Task: estimate the DFT (LDA) result for PtSeO4 (Cmcm).
Answer: formation energy -0.9 eV/atom

Task: estimate the DFT (LDA) result for BaGe3Te4 (Pm).
Answer: hole mass (harmonic mean over directions) 0.426 m_e

Task: estimate the GFN1-xTB (tight binding) result for NbW3S7Te (P3m1).
Answer: volume 17 Å³/atom

Task: estimate the DFT-PBEsol result for TaAg2 (P6_422).
Answer: formation energy 0.5 eV/atom

Q: What does DFT-PBEsol give for KSrSiO3F (P-6m2)?
A: The lowest optical phonon at the zone centre (negative if imaginary) is -120.4 cm⁻¹, the mean electronic relative permittivity is 2.479, the long-wavelength refractive index (mean over directions) is 1.574 and the birefringence (extraordinary less ordinary index) is -0.073.

Task: estimate the DFT-r2SCAN result for rock-salt PbS (+1% biaxial strain in (110), no Poisson relaxation).
Answer: lowest optical phonon at the zone centre (negative if imaginary) -28.94 cm⁻¹

Q: What does DFT-r2SCAN give for Ti2Ni3 (Cmcm) (+1% uniaxial strain along [100])?
A: The density of states within about 0.2 eV of the Fermi level is 0.669 states/eV per atom, the energy relative to the unstrained cell is 0.734 meV/atom and the uniaxial stress, positive in tension is 2.124 GPa.

Q: What does DFT-r2SCAN give for HfZrNi8As4 (Cmmm) (biaxial ε_∥ = +2%, (100) plane)?
A: The calculated band gap is 0.0 eV.

Task: estimate the RPA@r2SCAN result for W2Nb2C3 (C2/m).
Answer: formation energy -0.3 eV/atom

In experiments on unstrained CaSnO3 (Pnma), the band gap is 4.4 eV (powder, diffuse reflectance).
Task: estimate the DFT-HSE06 result for CaSnO3 (P4/mbm) (at the lattice parameters of CaZrO3).
Answer: calculated band gap 3.3 eV

Task: estimate the AM05 result for face-centered cubic Pd.
Answer: density of states within about 0.2 eV of the Fermi level 2.222 states/eV per atom and mean Fermi velocity 2.984 10⁵ m/s

Experiment gives unstrained BP (zinc blende, F-43m) a band gap of 2.0 eV.
Task: estimate the GFN1-xTB (tight binding) result for wurtzite BP (under +2.25% shear between [1-100] and [11-20]).
Answer: calculated band gap 2.4 eV

Task: estimate the DFT-PBEsol result for Bi2S3 (P2_1/m).
Answer: hole mass (harmonic mean over directions) 0.660 m_e and median energy of the optical transitions 3.192 eV

Q: What does DFT-HSE06 give for Nb2MoO8 (Cmm2) (+1% biaxial strain in the (001) plane)?
A: The calculated band gap is 2.6 eV.

Q: What does DFT-HSE06 give for Sr2La2CoW2O12 (R-3m)?
A: The calculated band gap is 1.0 eV.

Q: What does B3LYP give for CdHg2S2Se (Cmc2_1) (at 4.5 GPa)?
A: The calculated smallest direct gap is 1.256 eV.